Compound, Symmetry, System, Method, Remark, Result, experiment
Sc₁₂MgCo₅, Immm, -, r2SCAN meta-GGA, the magnetic order is undecided, largest atomic moment 1.33 μB; magnetisation 0.00 T; size of the spin polarisation at Fermi level 0.00 %; lead of parallel spins over the best other order -2 meV per magnetic atom, -
NaCu5Br12, P-1, -, r2SCAN+rVV10, -, density 4.66 g/cm³; energy above competing phases 37 meV/atom; cohesive energy 2.70 eV/atom, -
ScSi(210) surface, Pnma, -, r2SCAN meta-GGA, -, surface energy 1.28 J/m², -
PbFCl-type SrClF, -, -, r2SCAN+rVV10, -, magnetic moment 0.00 μB per atom, -
Rb₇Na₄La₄AuF₂₄, P1, nonmagnetic calculation, r2SCAN+U, -, density 4.24 g/cm³, -
Ca(OH)₂, P3̄m1, -, r2SCAN+rVV10, -, volume 10.5 Å³ per atom, "volume 10.97 Å³/atom (298 K, diffraction)"
Sr₂Cu(BO₃)₂(201̄) surface, P2₁/c, -, r2SCAN+U, -, surface energy 0.76 J/m², -
VI₂Br, C2/m, -, r2SCAN+rVV10, -, "barrier to sliding 1.46 meV/Å²; barrier to sliding, at the harder gap if there are two 1.46 meV/Å²", -
InGa₇As₈, F4̄3m, Hᵢ center, "the study of a defect (r2SCAN, against HSE06's band edges)", -, "defect's formation energy in mid-gap, under the growth that favours it 1.94 eV", -
TbMn₆Ge₆, P6/mmm, -, r2SCAN meta-GGA, -, volume 14.6 Å³ per atom, -
HfZr₈Nb₇C₁₆, P1̄, -, r2SCAN meta-GGA, -, magnetic moment 0.00 μB per atom, -
VIn7Ga8Sb16, I-42m, -, r2SCAN+rVV10, -, formation energy -0.15 eV per atom, -
monoclinic ZnWO₄, -, -, "derived from HSE06, and from the study of doping limits (r2SCAN, against HSE06's band edges)", -, span between the two doping limits 2.82 eV, -
Ti₃InB, Pm3̄m, -, "r2SCAN, for its lowest face", -, surface energy 1.99 J/m²; work function 4.13 eV, -
FeRh₄Ge₂(110) surface, I4/mmm, slab: large, RPBE, -, adsorption energy of H by RPBE -0.30 eV; adsorption energy of S by RPBE -1.494 eV; adsorption energy of H less that of S by RPBE 1.19 eV, -
BeIn₂Se₄, I4̄2m, -, r2SCAN+rVV10, -, calculated least direct gap 1.52 eV, -
Y2Ni, C2/m, -, r2SCAN meta-GGA, -, calculated band gap 0.00 eV, -
Cu₂ZnSiS₄, Pmn2₁, -, r2SCAN meta-GGA, -, bulk modulus 87 GPa, -
BaMo(PO₄)₂, C2/m, -, r2SCAN+U, -, formation energy -2.70 eV per atom, -
HoRh2Ge2, I4/mmm, (104) surface, r2SCAN meta-GGA, -, surface energy 1.37 J/m², -
Sr₃Ga₅, P6₃/mmc, -, r2SCAN meta-GGA, -, shear modulus 29 GPa; Young's modulus 71 GPa, -
NdNiGa₄(010) surface, Cmcm, -, r2SCAN meta-GGA, -, adsorption energy of H by r2SCAN -0.26 eV, -
D019 Fe₃Ge, P6₃/mmc, -, r2SCAN meta-GGA, -, volume 12.3 Å³ per atom, volume 12.21 Å³/atom (diffraction)
Cu₃In(001) surface, Pmmn, -, r2SCAN meta-GGA, -, adsorption energy of F by r2SCAN -0.282 eV, -
Sr₃W₂O₉, C2/c, Heᵢ center, r2SCAN meta-GGA, -, binding energy of one added He atom -1.37 eV; volume that one added He atom takes up 11.6 Å³; change of the cell's net moment with one He atom added 0.00 μB, -
Ga₂₄ReB₇N₃₂, P1, -, r2SCAN meta-GGA, -, shear modulus 115 GPa; Young's modulus 289 GPa, -
BaPdIn2Ge, I4mm, (112) surface, r2SCAN meta-GGA, -, adsorption energy of whole H2O in r2SCAN -0.65 eV, -
BaCa(O₂)₂, P1̄, -, "r2SCAN, of the electrons alone, at long wavelengths", -, birefringence 0.106; refractive index 1.821, -
Ni₅Cu₇(011̄4) surface, P3̄m1, -, r2SCAN meta-GGA, -, work function 4.86 eV, -
CaIn₃, P6₃/mmc, -, r2SCAN+rVV10, -, formation energy -0.41 eV per atom, -
Ga₂GeSe, P4̄m2, -, HSE06 hybrid DFT, -, calculated band gap 0.85 eV, -
Sr₂SeS, R3̄m, -, HSE06 hybrid DFT, -, calculated band gap 3.16 eV, -